DFT results

With PBEsol, we obtain for γ-Ni an incompressibility of 231 GPa. Measurements on it find a bulk modulus of 177.3 GPa (293 K, unmagnetised, soft).
With PBE, we obtain for monoclinic Fe<sub>3</sub>Pt<sub>6</sub>Ni<sub>2</sub>Ag (space group #12) ((010) biaxial strain, ε = -1.2%) a near-Fermi-level density of states (DOS, window half-width ≈ 0.4 eV) of 0.903 states/eV per atom, a spin polarization ratio near the Fermi energy of -50.50 %, a maximum local spin moment of 3.193 μ_B, an energy difference ΔE with respect to the unstrained lattice of 4.737 meV per atom and a mean biaxial stress (tension positive) of -4.306 GPa.
With MACE-MPA-0 (machine-learned potential), we obtain for orthorhombic TiWO<sub>5</sub> (space group #38) ((010) biaxial strain, ε = +1.5%) an atomic volume of 13.9 Å³ per atom.
Calculations on monoclinic SnCdO<sub>2</sub> (space group #8) (ordered Cm structure with 33% unlike-atom pairs) with r²SCAN yield a near-Fermi-level density of states (DOS, window half-width ≈ 0.4 eV) of 0.064 states/eV per atom.
With LDA (VWN), we obtain for 1T-IrTe<sub>2</sub> a near-Fermi-level density of states (DOS, window half-width ≈ 0.2 eV) of 0.577 states/eV per atom.
With PBEsol, we obtain for NaCaBO3 (space group C2/c) an atomic volume of 12.3 Å³ per atom.
Calculations on fcc Ir with vdW-DF2 yield an elastic modulus C<sub>44</sub> of 176.6 GPa, a Hill-averaged Poisson ratio of 0.250, a polycrystalline longitudinal elastic wave velocity v<sub>l</sub> of 4.653 km s⁻¹, a S-wave velocity of the polycrystalline material of 2.686 km s⁻¹ and an elastic-constant Debye temperature T<sub>D</sub> of 354.2 K. As measured, Ir (Fm-3m) has a C44 of 256 GPa (single crystal, 300 K), a Poisson's ratio of 0.26, a longitudinal speed of sound of 5.38 km/s (298 K), a transverse speed of sound of 3050 m/s (fcc) and a Debye temperature of 430 K (moderate-temperature value).
With PBEsol, we obtain for hexagonal Ag<sub>3</sub>Zn<sub>3</sub>Ga<sub>2</sub> (space group #187) an E<sub>f</sub> of -0.03 eV atom⁻¹.
Calculations on an ultrathin sheet of NbWS<sub>4</sub> (uniaxial ΔL/L<sub>0</sub> = +1% along the in-plane direction orthogonal to a shortest lattice vector) with PBEsol yield a lattice constant a of 3.223 Å, a cell parameter along the b axis of 5.667 Å, a mean distance to the closest neighbouring atom of 2.414 Å, a vertical height h between the lowest and highest atoms of 3.121 Å, a distance from niobium to the closest atom in its first coordination shell of 2.438 Å and a largest Nb–ligand distance in the first coordination shell of 2.470 Å.
Calculations on Hg4SeSTe2 (space group P4/mmm) (on the lattice of Pb4SeSTe2) with PBEsol yield a near-Fermi-level density of states (DOS, window half-width ≈ 0.2 eV) of 0.711 states/eV per atom.
Calculations on CuAu-I ordered In<sub>0.5</sub>Ga<sub>0.5</sub>As (+1.5% uniaxial deformation along [110]) with AM05 yield an atomic volume of 25.7 Å³ per atom.
Calculations on an ultrathin sheet of ZnSiS<sub>3</sub> with rev-vdW-DF2 (remark: doubtful) yield a WF of 5.44 eV.
Calculations on monoclinic ordered In<sub>0.75</sub>Ga<sub>0.25</sub>N (space group #8) ((001) biaxial strain, ε = +1.2%) with WC yield a theoretical band gap E<sub>g</sub> of 0.00 eV.
Calculations on orthorhombic Hf<sub>3</sub>Ru<sub>2</sub>CoAs<sub>3</sub> (space group #38) ((001) biaxial strain, ε = +1.5%) with PBE yield a lattice constant a of 3.972 Å, a cell parameter along the b axis of 11.54 Å, a lattice constant c of 6.343 Å, a mass per unit volume of 11.66 g cm⁻³, a mean distance to the closest neighbouring atom of 2.543 Å and a distance from ruthenium to the closest atom in its first coordination shell of 2.507 Å.
Calculations on monoclinic ordered Ge<sub>0.5</sub>Sn<sub>0.5</sub>O<sub>2</sub> (space group #14) ((001) biaxial strain, ε = +0.8%) with PBE yield an atomic volume of 11.2 Å³ per atom.
Calculations on wurtzite GaN (-0.5% uniaxial deformation along [11-20]) with PBE yield a lattice constant a of 3.219 Å, a lattice constant c of 5.248 Å, a mass per unit volume of 5.925 g cm⁻³, a mean distance to the closest neighbouring atom of 1.965 Å, a distance from gallium to the closest atom in its first coordination shell of 1.965 Å and a largest Ga–ligand distance in the first coordination shell of 1.975 Å. Measurements on unstrained GaN (P63mc) find a density of 6.1 g/cm³ (298 K). Measurements on unstrained GaN (wurtzite, P63mc) find a = 3.189, c = 5.186 Å (298 K).
Calculations on rocksalt GeSe with MS2 yield an E<sub>f</sub> of -0.19 eV atom⁻¹. Measurements on GeSe (Pnma) find a formation enthalpy of -50.3 kJ/mol (298.15 K, fluorine combustion calorimetry).
Calculations on tetragonal K<sub>2</sub>CuV<sub>2</sub>O<sub>7</sub> (space group #113) with r²SCAN yield a magnetic moment per atom of 0.08 Bohr magnetons per atom.
Calculations on tetragonal ordered Ge<sub>2.5</sub>Sn<sub>0.5</sub>N<sub>4</sub> (space group #82) with LDA yield an effective mass of electrons of 0.20 m_e.
With r²SCAN, we obtain for rhombohedral V<sub>2</sub>N (space group #166) (cell parameters taken from Mo<sub>2</sub>N) a theoretical band gap E<sub>g</sub> of 0.00 eV.
Calculations on an ultrathin sheet of ordered InTe<sub>0.5</sub>Se<sub>0.5</sub> with PET-MAD-S 1.6 (machine-learned potential) (remark: without LO-TO splitting) yield an ω<sub>max</sub>(Γ) of 216 cm-1.
With PBE, we obtain for Rb4AgCl5 (space group Immm) (remark: doubtful) a harmonic mean of the directional hole effective masses of 3.394 m_e.
Calculations on trigonal Li<sub>2</sub>MnN<sub>2</sub> (space group #164) (+0.75% uniaxial deformation along [1-100]) with r²SCAN yield an atomic volume of 8.3 Å³ per atom.
With HSE06@PBE, we obtain for orthorhombic ordered AgCl<sub>0.5</sub>Br<sub>0.5</sub> (space group #38) a theoretical minimum vertical band gap of 2.744 eV.